Relaxed structures from a DFT study of interstitial Mg in La2O3 (Ia-3)

They can include metastable forms and reference structures, such as a clean host or a free molecule. Learned potentials proposed many of the starting structures, and made any amorphous part.

A periodic cell (La32MgO48, charge +1, net moment 1 μB), relaxed in DD-RSH-CAM:
81
Lattice="0 0 -11.3787 0 11.3787 0 11.3787 0 0" pbc="T T T"
La 2.815 3.157 -11.374
La 5.661 5.687 -11.375
La 2.844 8.865 -11.353
O 7.263 4.212 -10.264
O 4.176 1.479 -10.24
O 1.554 7.17 -10.207
O 9.747 9.86 -10.215
O 1.131 4.13 -9.926
O 9.867 6.74 -9.916
O 6.821 7.263 -9.889
O 4.545 9.817 -9.912
O 7.222 1.2 -9.833
O 4.211 4.516 -9.801
O 10.614 1.239 -9.682
O 1.422 10.351 -9.709
La 5.717 2.9 -8.892
La 11.265 8.331 -8.843
Mg 0.314 0.009 -8.556
La 3.37 0.015 -8.537
La 2.514 5.696 -8.535
La 8.195 5.768 -8.472
La 8.76 11.365 -8.529
La 11.35 3.001 -8.166
La 5.677 8.5 -8.165
O 1.404 1.086 -7.395
O 10.661 10.195 -7.412
O 9.86 4.526 -7.259
O 4.195 6.856 -7.268
O 4.55 1.586 -7.155
O 6.822 4.139 -7.156
O 1.207 7.247 -7.161
O 7.206 10.177 -7.236
O 1.559 4.212 -6.87
O 9.735 1.5 -6.847
O 7.142 7.168 -6.752
O 4.157 9.916 -6.835
La 2.855 2.527 -5.698
La 8.492 3.189 -5.688
La 5.629 5.681 -5.676
La 11.286 5.775 -5.723
La 2.808 8.221 -5.693
La 8.508 8.779 -5.681
La 5.699 11.367 -5.65
La 11.303 0.089 -5.518
O 7.247 1.45 -4.501
O 4.048 4.198 -4.517
O 9.74 7.164 -4.454
O 1.543 9.956 -4.495
O 1.196 1.636 -4.243
O 10.17 4.12 -4.229
O 4.466 7.266 -4.213
O 6.835 9.764 -4.226
O 4.223 1.157 -4.118
O 7.097 4.521 -4.091
O 1.42 6.878 -4.117
O 9.877 10.197 -4.127
La 5.655 2.861 -3.175
La 11.366 8.504 -3.173
La 8.156 11.359 -2.862
La 3.141 5.693 -2.845
La 8.829 5.678 -2.838
La 2.537 11.377 -2.848
La 11.373 2.879 -2.531
La 5.657 8.514 -2.51
O 9.881 1.169 -1.589
O 1.45 4.499 -1.599
O 7.105 6.845 -1.579
O 4.225 10.225 -1.565
O 6.865 1.624 -1.453
O 4.483 4.108 -1.458
O 10.191 7.268 -1.477
O 1.193 9.74 -1.455
O 1.546 1.427 -1.199
O 9.786 4.197 -1.17
O 7.249 9.922 -1.185
O 4.06 7.17 -1.141
La 11.31 11.283 -0.183
La 8.479 2.536 -0.059
La 11.371 5.69 -0.046
La 8.5 8.171 -0.006
La 5.695 11.376 -0.033

A periodic cell (La32MgO48), relaxed in HSE06 with forces of up to 0.12 eV/Å left:
81
Lattice="0 0 -11.3787 0 11.3787 0 11.3787 0 0" pbc="T T T"
La 11.36 0.012 -11.365
La 5.71 5.69 -11.352
La 8.639 2.638 -11.304
O 4.135 1.49 -10.195
O 7.305 4.299 -10.165
O 1.627 7.183 -10.236
O 9.805 9.915 -10.208
O 4.526 9.828 -10.029
O 10.279 1.554 -9.867
O 1.169 4.121 -9.926
O 6.879 7.305 -9.92
O 7.179 1.217 -9.77
O 4.242 4.548 -9.806
O 9.953 6.873 -9.804
O 1.476 10.211 -9.825
La 5.704 2.899 -8.887
La 0.033 8.54 -8.876
La 3.156 0.017 -8.606
La 8.888 0.01 -8.568
La 2.526 5.693 -8.551
La 8.229 5.74 -8.517
La 5.67 8.537 -8.257
La 0.021 2.866 -8.202
O 1.442 1.151 -7.283
O 9.94 4.563 -7.278
O 4.228 6.869 -7.293
O 7.178 10.185 -7.327
O 4.495 1.67 -7.217
O 6.872 4.121 -7.156
O 1.197 7.3 -7.157
O 10.179 9.761 -7.143
O 4.124 9.949 -6.963
O 9.767 1.473 -6.86
O 1.601 4.234 -6.849
O 7.25 7.182 -6.837
La 5.757 0.127 -5.956
La 11.332 0.008 -5.722
La 2.836 2.479 -5.7
La 8.545 3.222 -5.687
La 0.028 5.716 -5.706
La 5.673 5.655 -5.721
La 2.87 8.25 -5.693
La 8.506 8.899 -5.707
O 9.775 7.191 -4.568
O 1.481 9.91 -4.585
O 7.26 1.525 -4.549
O 4.104 4.163 -4.511
O 4.147 0.856 -4.327
O 4.544 7.212 -4.253
O 1.106 1.592 -4.234
O 10.238 4.146 -4.233
O 7.181 4.609 -4.13
O 1.47 6.876 -4.122
O 6.48 10.024 -4.139
O 9.81 10.231 -4.134
La 11.341 8.543 -3.218
La 5.744 2.899 -3.075
Mg 5.207 11.215 -3.037
La 3.176 5.663 -2.867
La 8.902 5.693 -2.85
La 2.304 0.038 -2.837
La 8.226 0.139 -2.793
La 11.376 2.887 -2.497
La 5.722 8.338 -2.534
O 4.158 10.01 -1.905
O 9.973 1.188 -1.568
O 1.497 4.538 -1.598
O 4.563 4.184 -1.462
O 7.209 6.801 -1.547
O 10.233 7.3 -1.478
O 1.115 9.81 -1.484
O 7.158 1.951 -1.424
O 9.872 4.288 -1.159
O 4.137 7.127 -1.166
O 7.274 9.964 -1.172
O 1.499 1.497 -1.122
La 2.897 3.141 -0.061
La 2.862 8.871 -0.072
La 5.749 0.112 0.001
La 0.058 5.725 -0.015
La 8.554 8.224 -0.006

A periodic cell (La32MgO48), relaxed in DD-RSH-CAM:
81
Lattice="0 0 -11.3787 0 11.3787 0 11.3787 0 0" pbc="T T T"
La 11.365 0.015 -11.363
La 5.776 0.086 -11.341
La 8.647 2.644 -11.303
La 5.707 5.688 -11.348
O 4.143 1.481 -10.194
O 7.303 4.306 -10.161
O 1.622 7.186 -10.234
O 9.803 9.919 -10.211
O 4.504 9.816 -10.022
O 10.285 1.552 -9.864
O 1.172 4.125 -9.924
O 6.881 7.303 -9.92
O 7.192 1.244 -9.764
O 4.235 4.545 -9.807
O 9.948 6.88 -9.81
O 1.472 10.209 -9.827
La 5.702 2.904 -8.889
La 0.027 8.542 -8.882
La 3.156 0.011 -8.603
La 8.89 0.013 -8.569
La 2.518 5.696 -8.549
La 8.227 5.744 -8.515
La 5.671 8.538 -8.255
La 0.025 2.865 -8.197
O 1.446 1.158 -7.28
O 9.937 4.555 -7.277
O 4.226 6.873 -7.294
O 7.178 10.184 -7.32
O 4.498 1.661 -7.219
O 6.876 4.123 -7.157
O 1.197 7.3 -7.158
O 10.174 9.765 -7.142
O 4.126 9.944 -6.968
O 9.772 1.474 -6.862
O 1.601 4.232 -6.851
O 7.25 7.188 -6.839
La 5.75 0.119 -5.949
La 11.337 0.009 -5.727
La 2.845 2.469 -5.699
La 8.546 3.225 -5.69
La 0.026 5.714 -5.71
La 5.675 5.657 -5.726
La 2.87 8.243 -5.692
La 8.507 8.909 -5.708
O 9.779 7.195 -4.568
O 1.472 9.906 -4.588
O 7.246 1.525 -4.527
O 4.113 4.162 -4.504
O 4.135 0.835 -4.337
O 4.539 7.203 -4.257
O 1.111 1.588 -4.236
O 10.237 4.145 -4.236
O 7.193 4.614 -4.144
O 1.468 6.872 -4.127
O 6.468 10.057 -4.108
O 9.81 10.235 -4.137
La 11.341 8.542 -3.231
La 5.758 2.916 -3.071
Mg 5.173 11.228 -3.011
La 3.177 5.66 -2.867
La 8.91 5.694 -2.853
La 2.293 0.029 -2.842
La 8.24 0.146 -2.792
La 0.003 2.89 -2.498
La 5.713 8.334 -2.537
O 4.139 9.979 -1.924
O 9.988 1.188 -1.57
O 1.5 4.536 -1.592
O 4.558 4.169 -1.459
O 7.209 6.801 -1.545
O 10.229 7.304 -1.483
O 1.106 9.815 -1.49
O 7.199 1.955 -1.442
O 9.883 4.292 -1.164
O 4.134 7.115 -1.168
O 7.26 9.981 -1.187
O 1.507 1.497 -1.131
La 2.858 8.876 -0.081
La 2.893 3.144 -0.049
La 0.057 5.73 -0.015
La 8.552 8.218 -0.005
